DFT results

[MACE-MPA-0 (machine-learned potential)] PtCoAl intermetallic (C2/m): bulk modulus = 192 GPa
[r2SCAN] molybdenum rhenium selenide (MoReSe4), 2D sheet, uniaxially strained by +1% along a shortest lattice vector: work function = 4.4 eV
[rev-vdW-DF2] AuCl3 (gold trichloride) (P2_1/c), at a pressure of 2 GPa: volume = 23 Å³ per atom; vs observed: AuCl3 (P21/c) at ambient pressure: volume 26.81 Å³/atom (diffraction)
[r2SCAN] AmO2 (americium(IV) oxide) (I4_1/amd): magnetic moment = 1.7 μB per atom
[r2SCAN+D3(BJ)] CdI2-type titanium(IV) telluride, -1% uniaxial strain parallel to [11-20]: volume = 27 Å³ per atom; vs observed: unstrained TiTe2 (P-3m1): volume 26.76 Å³/atom (diffraction)
[HSE06] NbAg2 intermetallic (P6/mmm): volume = 17 Å³ per atom
[PBEsol] ruthenium germanide (RuGe2) (I4/mcm): volume = 15 Å³ per atom
[r2SCAN] yttrium nickel silicide (YNi3Si2) (P6/mmm), using the YRh3Si2 cell parameters: density of states within about 0.2 eV of the Fermi level = 0.669 states/eV per atom, largest spin moment on one atom = 0.000 μB
[HSE06@PBE] β-tin(II) selenide: calculated smallest direct gap = 0.697 eV; vs observed: SnSe (orthorhombic, Pnma): smallest direct gap 1.2 eV (300 K)
[SevenNet-0 (machine-learned potential)] USb2 (P4/nmm), +1.5% uniaxial strain along [100]: energy relative to the unstrained cell = 0.427 meV/atom, uniaxial stress, positive in tension = 0.340 GPa
[r2SCAN] Ru2NiAl2 intermetallic (I4mm), +2.4% uniaxial strain parallel to [001]: mean transverse strain = -0.870 %
[PBEsol] TiW2Mo4Al intermetallic (R-3m), ordering with R-3m symmetry, 50% of pairs unlike: density of states within about 0.4 eV of the Fermi level = 0.878 states/eV per atom, energy relative to the R-3m order with 100% unlike pairs = 31.20 meV/atom
[PET-OMat-S (machine-learned potential)] Nb4Ga3 (I4/mmm) (remark: without LO-TO splitting): highest zone-center phonon = 219 cm⁻¹
[r2SCAN+rVV10] Hf1 Re1 Se3 Te1 (Pm): density of states within about 0.4 eV of the Fermi level = 0.543 states/eV per atom
[PET-OMat-S (machine-learned potential)] In5GaAs3Sb3 (Pmm2): bulk modulus = 43 GPa
[EV93] FeN3O3Br (P63mc) (remark: doubtful): hole mass (harmonic mean over directions) = 5.112 m_e